In the lab, AgTaO3 (R3c) shows a volume of 12.10 Å³/atom (diffraction). GGA-PBE gives rhombohedral AgTaO3 [No. 167] a volume per atom of 12 Å3/atom.
revPBE predicts that a two-dimensional structure of Al3BN4 has a largest normal-mode wavenumber at the simulation cell's Brillouin-zone center of 1029 1/cm.